Calculated properties

| compound | symmetry | functional | remark | longitudinal speed of sound in a polycrystal [km/s] | transverse speed of sound in a polycrystal [km/s] | elastic Debye temperature [K] | experiment |
|---|---|---|---|---|---|---|---|
| CaHfIrZn | F-43m, cubic | PET-MAD-S 1.6 (machine-learned potential) | - | 3.651 | 1.577 | 199.5 | - |
| InAl4GaN6 | Pm, monoclinic | PET-MAD-S 1.6 (machine-learned potential) | - | 8.611 | 4.920 | 723.7 | - |
| galena (PbS) | Fm-3m, cubic | AM05 | - | 3.606 | 2.051 | 227.8 | longitudinal speed of sound 3460 m/s (NaCl type), transverse speed of sound 1900 m/s (300 K, ultrasonic pulse-echo), Debye temperature 227 K (200 K, calorimetric) |
| In6P2SbAs3 | Pm | SevenNet-l3i5 (machine-learned potential) | - | 3.895 | 2.117 | 227.3 | - |
| CsKB6H6 | F-43m, cubic | PBEsol | - | 3.269 | 1.643 | 229.9 | - |
| SrCaMg2O8 | P-1, triclinic | PBEsol | - | 6.597 | 3.208 | 475.9 | - |
| ordered Sn0.375Si0.625 | P-43m, cubic | GFN1-xTB (tight binding) | - | 5.151 | 2.524 | 286.5 | - |
| zinc-blende InSb | F-43m | LDA | doubtful | 3.337 | 1.540 | 159.8 | longitudinal speed of sound 3.4 km/s, transverse speed of sound 1.91 km/s (293 K), Debye temperature 205 K (from elastic constants, ultrasonic elastic constants at low temperature) |
| CdSe | Fm-3m | MACE-MPA-0 (machine-learned potential) | - | 3.701 | 1.978 | 229.1 | CdSe (P63mc): longitudinal speed of sound 3.86 km/s (300 K), transverse speed of sound 1.54 km/s (single crystal, 300 K, piezoelectrically active shear mode), Debye temperature 181 K |
| InGaAlAs3 | Pm, monoclinic | PET-OMat-S (machine-learned potential) | - | 4.618 | 2.635 | 296.1 | - |
| ZB InP | - | PBEsol | - | 4.828 | 2.615 | 296.0 | longitudinal speed of sound 5.16 km/s, transverse speed of sound 3.103 km/s (zincblende, 300 K, one of two shear modes), Debye temperature 412 K (sphalerite, 140 K, calorimetric, from heat capacity at the stated temperature) |
| In4Al3GaP4As4 | P1 | PET-OMat-S (machine-learned potential) | - | 5.012 | 2.831 | 321.2 | - |